DFT results

With DFT (PBEsol), we obtain for the (010) face of NbWMoC$_{3}$ (Amm2, No. 38) (7.4-Å-thick slab) a DOS near E$_{F}$ (about ±0.2 eV) of 0.506 states/eV per atom. With r2SCAN meta-GGA, we obtain for ZrOs (Pm-3m) a calculated band gap of 0.00 eV. Measurements on it find a band gap of 0 eV (a metal, no gap). With r2SCAN meta-GGA, we obtain for the (001) surface of YSc2N3 (Immm) (19.5 Å film) a surface energy γ of 3.11 J/m2. Calculations on the (101) face of NaInTe$_{2}$ (I4/mcm, No. 140) (5.4-Å-thick slab) with DFT (PBEsol) yield an E$_{vac}$ − E$_{VBM}$ of 4.30 eV. With r2SCAN meta-GGA, we obtain for a sheet of MgH$_{2}$O$_{2}$ an E$_{vac}$ − E$_{CBM}$ of 0.72 eV. Calculations on YNbO4 (P21) with DFT (PBE) yield a cell volume per atom of 12.3 Å^3/atom. In the lab, YNbO4 (C2/c) shows a volume of 12.36 Å³/atom (diffraction). Calculations on Zn substituting for Mn in SrMnSbF (P4/nmm) (1 in 8) with DFT (PBEsol) yield a cell length a of 4.211 Å, a lattice constant c of 9.393 Å, a doped-site bond distance d$_{avg}$, averaged over the 8 nearest neighbours of 2.856 Å and a volume change per atom of 0.301 %. With SevenNet-0 (machine-learned potential), we obtain for a Bi atom occupying a Te lattice site in rock-salt PbTe (site fraction 1/16) a substitution energy of 1.07 eV. With DFT (PBEsol), we obtain for SrEuGe4 (I-4m2) a heat of formation of -0.56 eV/atom. Calculations on the (11-20) surface of Sb2InP3 (P-6m2) (9.2 Å film) with DFT (PBEsol) yield a mean NN distance of 2.499 Å, a film thickness t from the outermost nuclear positions of 7.052 Å and a closest atom–atom distance of 2.356 Å. Calculations on the (11-20) surface of Cs2O (R-3m) (6.4 Å film) with DFT (PBE) yield a calculated band gap of 0.63 eV. Measurements on bulk Cs2O (R-3m) find a band gap of 2.0 eV. With HSE06 hybrid DFT, we obtain for a sheet of SbBr$_{3}$ (C2/m, No. 12) (thickness 1 layer) a calculated band gap of 3.19 eV. With DFT (PBEsol), we obtain for the (11$\bar{2}$0) face of InGaNAs (P3m1, No. 156) (5.6-Å-thick slab) a mean NN distance of 2.074 Å, a film thickness t from the outermost nuclear positions of 4.572 Å and a closest atom–atom distance of 1.846 Å. Calculations on a neutral Ge vacancy (site 2 of 3) in Ge3Bi2Te6 (Cm) (33-atom cell) with rVV10 yield an average outward displacement of the defect's nearest neighbors of -0.049 Å and a largest atomic shift in the host crystal of 0.199 Å. Calculations on the (100) surface of CaNi2Si2 (I4/mmm) (4.0 Å film) with DFT (PBE) yield a DOS near E$_{F}$ (about ±0.2 eV) of 0.811 states/eV per atom. Calculations on a (110) film of InP (~8 Å thick, outermost P replaced by Sb) with PBE+D3 yield an E$_{vac}$ − E$_{CBM}$ of 3.71 eV.